First-principles data

compound & space group & case & theory & remark & result & experimental value \\
\hline
CsMgI3 & No. 194 & - & r2SCAN & - & lowest Γ-point phonon frequency excluding acoustic modes (imaginary reported as negative) 19.04 cm^-1 & - \\
K2HSCl & No. 11 & on the lattice of K2HSBr & PBEsol & - & lowest Γ-point phonon frequency excluding acoustic modes (imaginary reported as negative) 53.75 cm^-1; direction-averaged optical dielectric constant 2.564; static refractive index n(0) averaged over directions 1.601 & - \\
MgLa2HfO6 & R-3 & - & DD-r2SCANH & - & calculated energy gap 7.22 eV & - \\
ScHfAl4 & No. 216 & - & MS1 & - & near-Fermi-level density of states (DOS, window half-width ≈ 0.2 eV) 0.332 states/eV per atom & - \\
Mg2TeO5 & No. 63 & - & r2SCAN+D3(BJ)-ATM & - & calculated lowest direct bandgap 3.075 eV & - \\
FrAg3S2 & No. 164 & - & PBEsol & - & lowest Γ-point phonon frequency excluding acoustic modes (imaginary reported as negative) 40.47 cm^-1; direction-averaged optical dielectric constant 4.910; static refractive index n(0) averaged over directions 2.216; birefringence (n_e − n_o) -0.400 & - \\
Sr2BiSbO6 & No. 148 & - & BLYP & doubtful: it includes the strain energy of another functional's geometry & E_form -2.00 eV atom⁻¹ & - \\
Au5Pt & P4/mmm & - & HSE06 & - & calculated energy gap 0.00 eV & - \\
AuAg3 & P63/mmc & - & LAK & - & near-Fermi-level density of states (DOS, window half-width ≈ 0.2 eV) 0.267 states/eV per atom & - \\
CaTlO6Br & P312 & on the lattice of CaTlO6I & r2SCAN & - & average nearest-neighbor distance ⟨d_NN⟩ 1.936 Å; mean Br-site bond distance (CN = 6) 1.813 Å & - \\
LaCu2Al & No. 166 & - & MS0 & - & volume per atom 19.5 Å^3/atom & - \\
Ta2Co3Ni & No. 166 & - & EAM (force field) & - & volume per atom 12.9 Å^3/atom & - \\
BaRa2PbF8 & No. 123 & - & SCAN & - & CBM effective mass 1.04 m₀ & - \\
8H-SiC & P63mc & -1.5% uniaxial strain along [0001] & r2SCAN & - & calculated energy gap 2.06 eV & unstrained SiC (8H, P63mc): band gap = 2.86 eV (indirect, exciton gap) \\
PtRu & R-3m & on the lattice of PtCu & PBEsol & - & product of resistivity and electron mean free path in the ab plane 4.014 10⁻¹⁶ Ω m²; product of resistivity and electron mean free path along the c direction 3.759 10⁻¹⁶ Ω m² & - \\
anatase HfO2 & I41/amd & - & PBEsol & - & volume per atom 13.9 Å^3/atom & HfO2 (P21/c): volume = 11.53 Å³/atom (diffraction) \\
SrAgGe3 & No. 42 & - & r2SCAN & - & volume per atom 21.9 Å^3/atom & - \\
La2CuSi3 & P-6m2 & - & r2SCAN & - & electrical resistivity at 300 K 35.2 μΩ·cm & - \\
MgZnO2 & No. 115 & - & RPA@r2SCAN & - & E_form -2.33 eV atom⁻¹ & - \\
SnGe & F-43m & -2.25% biaxial strain in the (110) plane, other dimensions held & r2SCAN & - & average nearest-neighbor distance ⟨d_NN⟩ 2.606 Å; min. Ge–1NN distance 2.606 Å; maximum distance from Ge to its first-shell neighbors 2.621 Å & - \\
TiPtSSe3 & No. 6 & -0.75% biaxial strain in the (100) plane & HSE06+D3(BJ) & - & calculated lowest direct bandgap 0.820 eV; E_strained − E_unstrained 1.349 meV/atom; mean in-plane stress σ_∥ (positive = tensile) -1.393 GPa & - \\
MgAg2SnSe4 & No. 121 & -0.5% biaxial strain in the (100) plane & PBEsol & - & lowest Γ-point phonon frequency excluding acoustic modes (imaginary reported as negative) 29.98 cm^-1 & - \\
Ta4CN & I-4m2 & - & r2SCAN+rVV10 & - & near-Fermi-level density of states (DOS, window half-width ≈ 0.2 eV) 0.713 states/eV per atom & - \\
Sr2InBiO6 & No. 12 & - & r2SCAN & - & E_form -2.14 eV atom⁻¹ & - \\
P & No. 38 & +2% biaxial strain in the (001) plane, other dimensions held & revPBE0 & - & calculated lowest direct bandgap 2.475 eV & unstrained P (black phosphorus (orthorhombic, layered), Cmce): band gap = 0.28 eV (12 K, FTIR reflectivity) \\
Ti2InSb3 & No. 115 & - & OFR2 & - & E_form -0.29 eV atom⁻¹ & - \\
AlB2N3 & No. 156 & -1% biaxial strain in the (11-20) plane & r2SCAN & - & strain component in the direction normal to (11-20) 0.474 % & - \\
fluorite ZrO2 & - & - & PBEsol & - & static ε_r 40.6 & static permittivity = 27.2 (cubic) \\
Mg2Zn3Al & R-3m & +1.6% biaxial strain in the (0001) plane & r2SCAN & - & near-Fermi-level density of states (DOS, window half-width ≈ 0.2 eV) 0.316 states/eV per atom; E_strained − E_unstrained 3.013 meV/atom; mean in-plane stress σ_∥ (positive = tensile) 1.701 GPa & - \\
AgCuHgSiS4 & No. 82 & - & PET-MAD-S 1.6 (machine-learned potential) & without LO-TO splitting & ω_max(Γ) 481 cm^-1 & - \\
SnSi5 & No. 36 & - & HSE06 & - & calculated lowest direct bandgap 0.901 eV & - \\
Al5N3P2 & No. 160 & - & r2SCAN & - & lowest Γ-point phonon frequency excluding acoustic modes (imaginary reported as negative) 77.30 cm^-1 & - \\